RePd8 (space group I4/mmm) was studied in HSEsol, where its average volume per atom equals 14.3 Å³ per atom. ordered AgPbBr₀.₅Cl₂.₅ (space group Cm, No. 8) was studied in HSEsol, where its average volume per atom equals 32.1 Å³ per atom. Ag₃PS₄ (space group Pmn2₁, No. 31) (+1% biaxial strain in the (001) plane) was studied in r2SCAN+D3(BJ)-ATM, where its average volume per atom equals 21.2 Å³ per atom. When unstrained Ag3PS4 (Pmn21) is measured, the volume is 21.32 Å³/atom (diffraction). ordered In₀.₅Ga₀.₅YN₂ (space group R3m, No. 160) was studied in r2SCAN+rVV10+SOC, where its average volume per atom equals 15.7 Å³ per atom. Within r²SCAN, ordered Hg₀.₄Mg₀.₆S₀.₆Te₀.₄ (space group R3m, No. 160) is found to have an average volume per atom of 27.8 Å³ per atom. Within mBEEF, ScPt₂Ga (space group P6₃/mmc, No. 194) is found to have an average volume per atom of 16.7 Å³ per atom. Within HSE12, Fe₃Rh (space group Pm3̄m, No. 221) (remark: not the ground state) is found to have an average volume per atom of 13.4 Å³ per atom. CdSc₃N (space group Pm3̄m, No. 221) was studied in AM05, where its average volume per atom equals 17.3 Å³ per atom.